First-principles data

[PBEsol] La₂CdZnP₂O₂ [P4̄m2]: electron effective mass = 0.27 m_e
[PBEsol] rutile SnO₂ [P4₂/mnm], -1.5% biaxial strain in the (100) plane: electron effective mass = 0.20 m_e [expt.: unstrained SnO2 (P42/mnm): electron mass 0.3 m_e (density-of-states)]
[r2SCAN] wurtzite CdTe [P63mc], +1.5% shear strain between [0001] and [11-20]: electron effective mass = 0.09 m_e [expt.: unstrained CdTe (F-43m): electron mass 0.11 m_e (density-of-states)]
[LDA] Zn₃InAlSe₆ [R3]: electron effective mass = 0.13 m_e
[r2SCAN] Ba₂AlNbO₆ [Fm3̄m], +2% biaxial strain in the (111) plane, other dimensions held (remark: doubtful: the result may have an error that comes from the set-up or the analysis): electron effective mass = 1.16 m_e
[r²SCAN+D3(BJ)] Al2Te3 [I41md]: electron effective mass = 0.39 m_e
[HSE06] cubic K₂TeBr₆: electron effective mass = 0.40 m_e
[PBEsol] SrTiO₃ [Amm2]: electron effective mass = 0.58 m_e [expt.: SrTiO3 (Pm-3m): electron mass 1.5 mₑ (a cyclotron mass, at a low temperature, by quantum oscillations, on electron-doped single crystals)]